compound; space group; case; theory; remark; result; measured
TiZr₆HfN₈; No. 10; -; DFT (PBEsol); -; atomic volume 11.5 Å³/atom; -
AlRu₂Mo; No. 225; P = 6 GPa; revPBE; -; atomic volume 14.1 Å³/atom; -
InNiLiF₆; No. 163; -; PBE+U; -; net spin moment 0.22 μB/atom; -
Al₃InN₄; No. 6; biaxial ε_∥ = +1.5%, (001) plane; PET-OMat-S (machine-learned potential); -; "strain energy 5.500 meV/atom; mean in-plane normal stress in the tension-positive convention 4.873 GPa"; -
Sn₄Ge₂SeTe₅; No. 156; biaxial ε_∥ = -3%, (0001) plane; SevenNet-0 (machine-learned potential); -; atomic volume 30.0 Å³/atom; -
AlGa₂P₃; No. 156; biaxial ε_∥ = +1.2%, (0001) plane; DFT (PBEsol); -; wavenumber of the lowest-lying optical phonon at the Brillouin zone centre (negative if imaginary) 51.16 cm^-1; -
RhIr; No. 123; -; PET-OMAD-S (machine-learned potential); -; atomic volume 13.8 Å³/atom; -
A15 PtMo₃; -; -; DFT (PBEsol); -; atomic volume 15.2 Å³/atom; volume 15.50 Å³/atom (diffraction)
Ga₂InSb₃; No. 156; -; PET-OMat-S+D3(BJ) (machine-learned potential); without LO-TO splitting; maximum zone-center phonon frequency (no LO-TO splitting) 212 cm^-1; -
ScNi5; P6/mmm; -; DFT (PBE); -; net spin moment 0.25 μB/atom; -
ferruccite (NaBF₄); -; biaxial ε_∥ = -0.5%, (100) plane; DFT (PBEsol); -; "maximum distance from F to its first-shell neighbors 1.406 Å; (100) out-of-plane strain 0.193 %"; -
TiSrO₃; No. 160; -; DFT (PBE); -; atomic volume 12.3 Å³/atom; TiSrO3 (Pm-3m): volume 11.91 Å³/atom (diffraction)
NiCoGeSi; No. 26; biaxial ε_∥ = -2.25%, (100) plane; DFT (PBE); -; "a-axis length 3.388 Å; b 5.773 Å; unit-cell parameter c 5.165 Å; mass per unit volume 7.176 g/cm³; average nearest-neighbor distance ⟨d_NN⟩ 2.300 Å; distance from silicon to the closest atom in its first coordination shell 2.283 Å"; -
antiperovskite Sr3SnO; Pm-3m; -3% uniaxial strain along [110]; PET-MAD-S 1.6 (machine-learned potential); -; atomic volume 26.9 Å³/atom; -
Mo₄VSi₁₀; No. 139; P = 5 GPa; DFT (PBEsol); -; atomic volume 12.8 Å³/atom; -
ZrHfMg₂O₆; No. 123; -; MACE-MPA-0 (machine-learned potential); -; "arithmetic mean of the Voigt and Reuss shear moduli 56.41 GPa; E_Hill 153.0 GPa; c11 251.0 GPa; c12 188.8 GPa; c13 93.40 GPa; c33 346.5 GPa"; -
SnPb₄Se₅; No. 166; biaxial ε_∥ = -1%, (0001) plane; DFT (PBEsol); -; "strain energy 1.347 meV/atom; mean in-plane normal stress in the tension-positive convention -0.755 GPa"; -
anatase-type ZrO₂; -; (110)-plane biaxial strain: -3%, cell clamped out of plane; DFT (PBE); -; m_e* 0.57 mₑ; -
Sc2GaAlO6; P-6m2; -; DFT (PBEsol); without LO-TO splitting; maximum zone-center phonon frequency (no LO-TO splitting) 740 cm^-1; -
Eu₂STe; No. 123; +1% uniaxial strain parallel to [001]; MACE-MPA-0 (machine-learned potential); -; atomic volume 30.7 Å³/atom; -
Ni₂Pt₄Ge₂Si; No. 38; -; DFT (PBE); doubtful: it includes the strain energy of another functional's geometry; enthalpy of formation -0.39 eV per atom; -
ZrHfSn₂O₆; No. 99; -; DFT (PBEsol); -; enthalpy of formation -2.56 eV per atom; -
Sn₆In₃CuAu₂; No. 8; -; MACE-MPA-0 (machine-learned potential); -; compression modulus 46 GPa; -
ZrHfBa₂O₆; No. 123; -; DFT (PBE); -; atomic volume 15.0 Å³/atom; -
β-NaS; -; -; HSE06@PBE; -; computed minimum vertical band gap 2.259 eV; -
Pb7S2Se5; Immm; -; DFT (PBE); doubtful; harmonic mean of the directional hole effective masses 0.136 mₑ; -
Cs5RbBr6; P-3m1; -; PBE+D3(BJ); -; computed band-gap energy 4.43 eV; -
Al₂CuCr₃C; No. 227; -; DFT (PBE); -; atomic volume 11.7 Å³/atom; -
orthorhombic PtSi; Pnma; +2% uniaxial strain along [010]; revPBE; -; electronic density of states near the Fermi level (within about 0.2 eV) 0.223 states/eV per atom; -
Ti4CN; I-4m2; +2% uniaxial strain along [100], other dimensions held; GFN1-xTB (tight binding); -; "strain energy 4.710 meV/atom; longitudinal stress in uniaxial tension (+) or compression (−) 5.507 GPa"; -
Co₆NbTi; No. 123; -; PET-OMat-S (machine-learned potential); -; "c44 150.4 GPa; ν_H 0.280; longitudinal sound velocity v_l (polycrystalline) 6.206 km/s; shear sound speed (polycrystalline) 3.431 km/s; Debye temperature (elastic) 500.5 K"; -
GeSi₂; No. 74; P = 6 GPa; DFT (PBEsol); doubtful: the gap is so narrow that the bands may be inverted; m_e* 0.27 mₑ; -